## GaGd2SbO7 [Imma, #74]
PBE+U results
net magnetization: 1.3 μ_B/atom

## Nd2NiO4 [I4/mmm]
PBEsol+U results
remark: not the ground state
net magnetization: 1.0 μ_B/atom

## PbCrO4 [Cmmm, #65]
DFT (LDA) results
net magnetization: 0.3 μ_B/atom

## Mg3B2CrO8 [Pc, #7]
PBE+U results
net magnetization: 0.1 μ_B/atom

## PtCo [Pm-3m, #221]
WC results
net magnetization: 1.2 μ_B/atom
measured: PtCo (tetragonal, P4/mmm): saturation moment per atom 1.18 μB

## InGaCuO4 [R3m], +1.5% uniaxial strain along [11-20]
DFT-PBE results
net magnetization: 0.1 μ_B/atom

## NiMnZr [Amm2, #38]
DFT-PBE results
net magnetization: 0.0 μ_B/atom

## NiPt [P-6m2], +2.4% uniaxial strain along [0001]
DFT-PBEsol results
net magnetization: 0.5 μ_B/atom
measured: unstrained Ni0.5Pt0.5 (alloy, Fm-3m): saturation moment per atom 0.22 μB (average moment per atom)

## CoFe6Mn [P4/mmm, #123], P4/mmm order with 0% unlike pairs
DFT-PBE results
net magnetization: 2.0 μ_B/atom

## ordered FeS0.25Te0.75 [I4mm, #107], at 6 GPa
r²SCAN+rVV10 results
net magnetization: 1.1 μ_B/atom

## Fe4RhCo3 [P4/mmm], -3.6% biaxial strain in the (001) plane
optB88-vdW results
net magnetization: 2.1 μ_B/atom

## PdCoB [Ima2, #46]
DFT-PBEsol results
net magnetization: 0.2 μ_B/atom

## Fe3Mn [P4/mmm, #123], +3% biaxial strain in the (100) plane
LDA (VWN) results
net magnetization: 1.8 μ_B/atom

## TiTaRuCo [P4mm]
DFT-r2SCAN results
net magnetization: 0.4 μ_B/atom

## MoNiSi [F-43m]
DFT-r2SCAN results
net magnetization: 0.6 μ_B/atom

## CoFeB2 [P21/m, #11]
DFT-PBEsol results
net magnetization: 0.0 μ_B/atom

## NiIrDy2 [Fm-3m, #225]
DFT-r2SCAN results
net magnetization: 2.4 μ_B/atom

## Co2BiTiO6 [R3, #146]
DFT-PBEsol results
net magnetization: 0.3 μ_B/atom

## Na2H4NiSe2O10 [P-1], +2% biaxial strain in the (100) plane
mBJ results
net magnetization: 0.1 μ_B/atom

## Co3RuSi4 [R3, #146], +1% uniaxial strain along [1-100], other dimensions held
revPBE results
net magnetization: 0.1 μ_B/atom

## Ca2Ti2MnO8 [C2/m], +1% biaxial strain in the (001) plane
DFT-PBEsol results
net magnetization: 0.2 μ_B/atom

## SnReSe4 [P-3m1], at 0.5 GPa
rev-vdW-DF2 results
net magnetization: 0.1 μ_B/atom

## Co3Fe [Cmmm, #65], +1.5% uniaxial strain along [001]
DFT-PBE results
net magnetization: 1.8 μ_B/atom

## Ni5Pt2Fe [P4/mmm, #123]
DFT-r2SCAN results
net magnetization: 1.0 μ_B/atom